Calculated properties

As4Li2Zn5 (P-42m, #111) was studied in DFT (r2SCAN), where its shear modulus equals 39 GPa and its Young's modulus equals 96 GPa.
Within DFT (r2SCAN), Sc4GeSe3 (I4/mmm) is found to have a shear modulus of 56 GPa and a Young's modulus of 138 GPa.
Within DFT (r2SCAN), LaMoN3 (C2/c, #15) is found to have a shear modulus of 38 GPa and a Young's modulus of 100 GPa.
Within DFT (r2SCAN), FeGa2Mn (P4/mmm, #123) is found to have a shear modulus of 65 GPa and a Young's modulus of 165 GPa.
ordered Ba0.5Sr0.5Cu (Pmmn, #59) was studied in DFT (r2SCAN), where its shear modulus equals 9 GPa and its Young's modulus equals 21 GPa.
zinc blende Ge0.5Si0.5 was studied in DFT (r2SCAN), where its shear modulus equals 64 GPa and its Young's modulus equals 153 GPa.
Within DFT (PBEsol), GaIrMg (Pnma, #62) is found to have a shear modulus of 30 GPa and a Young's modulus of 84 GPa.
AsSSi2TaZr (P4/nmm, #129) was studied in DFT (r2SCAN), where its shear modulus equals 102 GPa and its Young's modulus equals 247 GPa.
PtTa (P4/mmm, #123) was studied in DFT (r2SCAN), where its shear modulus equals 129 GPa and its Young's modulus equals 333 GPa.
Experiment gives Nb2O5 (P2/m) a shear modulus of 58.5 GPa (polycrystal, 295 K, sonic resonance). Experiment gives Nb2O5 (phase not stated) a Young's modulus of 180 GPa (298 K). B-Nb2O5 (C2/c, #15) was studied in r2SCAN+rVV10, where its shear modulus equals 65 GPa and its Young's modulus equals 166 GPa.
Within DFT (r2SCAN), AlFe4Si3 (P4/mmm, #123) is found to have a shear modulus of 160 GPa and a Young's modulus of 396 GPa.
Within r2SCAN+rVV10, Ba2CdTe3 (Pnma, #62) is found to have a shear modulus of 17 GPa and a Young's modulus of 45 GPa.
Within DFT (r2SCAN), Ca2N2Ru (I4/mmm, #139) is found to have a shear modulus of 38 GPa and a Young's modulus of 99 GPa.
SnIrCl5 (P21) was studied in DFT (r2SCAN), where its shear modulus equals 5 GPa and its Young's modulus equals 12 GPa.
Within DFT (PBEsol), MnO6Sr4 (R-3c, #167) is found to have a shear modulus of 60 GPa and a Young's modulus of 150 GPa.
Within DFT (r2SCAN), O7P2V (P-1, #2) is found to have a shear modulus of 41 GPa and a Young's modulus of 102 GPa.